[HSE06@PBE] ordered Ga₀.₂₅Al₀.₇₅N (space group No. 8), Cm site ordering, fraction of unlike pairs = 42%: computed band gap = 4.86 eV; vs expt.: Ga0.25Al0.75N (alloy, wurtzite, P63mc): band gap = 5.25 eV (film, 300 K, deep-UV photoluminescence)
[DFT-PBE] TaCr₅N₆ (space group No. 187): computed band gap = 0.00 eV
[DFT (r2SCAN)] simple cubic tin: volume = 28.6 Å³/atom; vs expt.: Sn (I41/amd): volume = 27.05 Å³/atom (diffraction)
[DFT-PBEsol] Zr₂WTiSe₈, two-dimensional crystal: lattice constant a = 7.062 Å, lattice constant b = 12.25 Å, mean distance to the nearest neighbour = 2.572 Å, height between the outermost atoms = 3.295 Å
[DFT-PBEsol] Mg2CdBeS4 (space group Cm): transverse speed of sound in a polycrystal = 2.705 km/s, elastic Debye temperature = 329.6 K
[DFT-PBE] Hf₂Zr₅N₇ (space group No. 166), (0001) in-plane biaxial strain of -0.75%: lattice constant a = 3.214 Å, lattice constant c = 55.86 Å, density = 9.082 g/cm³, mean distance to the nearest neighbour = 2.273 Å, shortest distance from Zr to its first shell of neighbours = 2.285 Å, longest distance from Zr to its first shell of neighbours = 2.315 Å
[DFT-PBEsol] ZnGe₄S₅ (space group No. 139): volume = 18.5 Å³/atom
[PBE0@PBE] stannic oxide (SnO₂) (space group No. 137): computed smallest direct gap = 3.268 eV; vs expt.: SnO2 (P42/mnm): band gap = 3.6 eV (n-type)
[DFT-PBEsol] CdSnGe2O4 (space group I4mm), on the lattice of MgSnGe2O4: computed band gap = 0.24 eV
[DFT-PBE] niobium phosphide (NbP) (space group No. 225): density of states within about 0.2 eV of the Fermi level = 0.735 states/eV per atom
[DFT-PBE] MoSSe, two-dimensional crystal (remark: doubtful): work function = 5.03 eV
[rVV10] ordered Ge₀.₅Sn₀.₅N (space group No. 166) (remark: without LO-TO splitting): highest zone-center phonon frequency = 436 cm-1
[DFT-PBEsol] ordered RuGe₀.₂₅Si₀.₇₅ (space group No. 146), (112̄0) in-plane biaxial strain of +3.6% (remark: without LO-TO splitting): highest zone-center phonon frequency = 432 cm-1
[DFT (LDA)] Y₂Sc₂InN₅ (space group No. 160): mean electron effective mass = 0.35 m_e
[PET-OMat-S (machine-learned potential)] NiCo₂Se₄ (space group No. 227), (001) in-plane biaxial strain of -3%: energy relative to the unstrained cell = 16.52 meV/atom, mean in-plane stress, positive in tension = -5.551 GPa
[DFT-PBE] ordered Sn₀.₅Ge₀.₅Te (space group No. 123), (100) in-plane biaxial strain of -1%: computed band gap = 0.00 eV
[DFT-PBE] HgZnS2 (space group P3m1), -1.6% uniaxial strain along [0001]: lattice constant a = 4.043 Å, lattice constant c = 6.579 Å, density = 5.886 g/cm³, mean distance to the nearest neighbour = 2.412 Å, shortest distance from Zn to its first shell of neighbours = 2.337 Å, longest distance from Zn to its first shell of neighbours = 2.428 Å
[DFT-PBE] FePt₂Ni (space group No. 123): density of states within about 0.2 eV of the Fermi level = 0.819 states/eV per atom, mean Fermi velocity = 3.536 10⁵ m/s, spin polarisation near the Fermi level = -53.83 %, largest spin moment on one atom = 3.078 μB
[DFT-PBEsol] Al₄PAsSb₂ (space group No. 8): volume = 25.2 Å³/atom
[PET-MAD-S 1.6 (machine-learned potential)] CsRbPb2I6 (space group P4/mmm), at 3 GPa: volume = 44.3 Å³/atom
[PET-OMat-S (machine-learned potential)] omega-titanium: lowest optical phonon at the zone centre (negative if imaginary) = 102.0 cm⁻¹
[DFT-PBE] SrAl₆HfO₁₂ (space group No. 5), (001) in-plane biaxial strain of +1.5%: mean electron effective mass = 0.62 m_e
[DFT-PBEsol] NbRu (space group No. 187), constrained to the NbCu lattice: density of states within about 0.2 eV of the Fermi level = 1.285 states/eV per atom, mean Fermi velocity = 4.145 10⁵ m/s
[DFT (r2SCAN)] ordered SnS₁.₅Se₀.₅, two-dimensional crystal, uniaxial strain of +6% parallel to the shortest primitive vector: energy relative to the unstrained cell = 26.48 meV/atom, uniaxial stress, positive in tension = 3.311 N/m